DFT (r2SCAN) gives TaOF2 (#123) a n(589 nm) of 0.107, a n(193 nm) of 1.268 and a 193 nm extinction coefficient of 0.657. SevenNet-l3i5 (machine-learned potential) predicts that a sheet of Ni2AsSe2 (remark: doubtful: it includes the strain energy of another functional's geometry) has an enthalpy of formation of -0.29 eV per atom. DFT (PBEsol) predicts that RuIrO4 (#4) (2 + 2 superlattice) has a V/N of 9.5 A^3/atom. DFT (r2SCAN) gives CuFeNb4 (#125) (1 + 1 superlattice) an enthalpy of formation of 0.08 eV per atom. PBEsol+DMFT gives Ta2VFe (P4/mmm) a calculated band gap of 0.00 eV. DFT (r2SCAN) gives Mg2AuAgY4 (#129) (2 + 2 superlattice) a V/N of 25.1 A^3/atom. MACE-MPA-0 (machine-learned potential) gives EuRbO2 (#166) a V/N of 18.5 A^3/atom. As measured, it has a volume of 17.98 Å³/atom (diffraction). DFT (r2SCAN) predicts that ZrHfCSi (#6) has a mean separation ⟨d⟩ between zirconium and its 2 closest neighbors of 2.305 Å. MS-PBEl gives RuMnAs4 (#10) (remark: doubtful: it includes the strain energy of another functional's geometry) an enthalpy of formation of -0.33 eV per atom. revM11 gives SnMg2GeO6 (#12) (1 + 1 superlattice) a calculated band gap of 10.07 eV. hybrid DFT (HSE06) gives Mn2CoSn (F-43m) a total magnetic moment per atom of 2.25 μB per atom. As measured, it has a saturation moment per atom of 0.745 μB (polycrystal, 5 K, SQUID). PET-MAD-S 1.6 (machine-learned potential) predicts that InAuCuZr3 (#123) (1 + 1 superlattice) has an enthalpy of formation of -0.33 eV per atom. r²SCAN+D3(BJ) predicts that 1T-stannic selenide (#164) has a V/N of 26.3 A^3/atom. Experiment gives it a volume of 25.74 Å³/atom (diffraction). DFT (PBEsol) predicts that In2Au2Sb (#164) has a V/N of 23.5 A^3/atom. DFT (PBEsol) gives Zn4S2TeSe (#17) (2 + 2 superlattice) a V/N of 21.9 A^3/atom. HSE12 gives dichromium carbide (#140) a V/N of 8.6 A^3/atom. r²SCAN+rVV10 predicts that Ni2ZrHfSi2Ge2 (#6) (2 + 2 superlattice) has a V/N of 15.3 A^3/atom. DFT (PBEsol) gives Cr4TaHf (#216) a highest Γ-point phonon frequency of the simulation cell of 399.6 cm^-1, a Poisson's ratio (Hill) of 0.330, a longitudinal wave speed cL in a polycrystal of 5.583 km/s, a transverse wave speed cT in a polycrystalline solid of 2.814 km/s and a θD from the mean sound velocity of 391.1 K. TPSS gives Ti2Cr (I4/mmm) a V/N of 14.7 A^3/atom. hybrid DFT (HSE06) gives BiSrHg4As (#166) (2 + 2 superlattice) (remark: doubtful: it includes the strain energy of another functional's geometry) an enthalpy of formation of -0.21 eV per atom. HSE12s gives CdAgCuAuSc4 (#166) (2 + 2 superlattice) a calculated band gap of 0.00 eV. HSE12s gives CaIrPtSi2 (P4/nmm) a mean density of states in a window of roughly ±0.4 eV centred on EF of 0.295 states/eV per atom. DFT (r2SCAN) gives Ti6AgAu (F4132) (2 + 2 superlattice) an enthalpy of formation of -0.19 eV per atom. DFT (r2SCAN) gives Sn2Au5Cu5 (#4) (2 + 2 superlattice) a ρ_calc of 13.35 g/cc, a nearest-neighbor distance averaged over all atoms of 2.634 Å, a lattice constant a of 7.597 Å, a unit-cell edge length b of 4.698 Å, a cell parameter along the c axis of 10.74 Å and a β (conventional cell) of 91.46 deg. DFT (PBEsol) predicts that Fe2YLaC4 (#1) (1 + 1 superlattice) (remark: doubtful) has a ρ_calc of 6.428 g/cc, a nearest-neighbor distance averaged over all atoms of 1.845 Å, a lattice constant a of 3.720 Å, a unit-cell edge length b of 3.757 Å, a cell parameter along the c axis of 7.300 Å and a mean separation ⟨d⟩ between yttrium and its 14 closest neighbors of 2.805 Å. WC gives Pb2Pd2SeS (#7) (2 + 2 superlattice) a mean density of states in a window of roughly ±0.4 eV centred on EF of 0.330 states/eV per atom. mBEEF gives CoFeNbMg (#129) (1 + 1 superlattice) a mean density of states in a window of roughly ±0.4 eV centred on EF of 0.276 states/eV per atom. DFT-LDA predicts that C15 V2Ta has an enthalpy of formation of -0.10 eV per atom. DFT (r2SCAN) gives Cu6PdLi (#129) (2 + 2 superlattice) a mean density of states in a window of roughly ±0.4 eV centred on EF of 0.303 states/eV per atom. rev-vdW-DF2 predicts that Ti2Zr2TeSSe6 (#6) (2 + 2 superlattice) has an enthalpy of formation of -1.22 eV per atom. r²SCAN+rVV10 predicts that Ge4SeSTe2 (#6) (1 + 1 superlattice) has a V/N of 26.3 A^3/atom. DFT (PBEsol) gives FeMnTa (#74) a mean density of states in a window of roughly ±0.4 eV centred on EF of 1.407 states/eV per atom.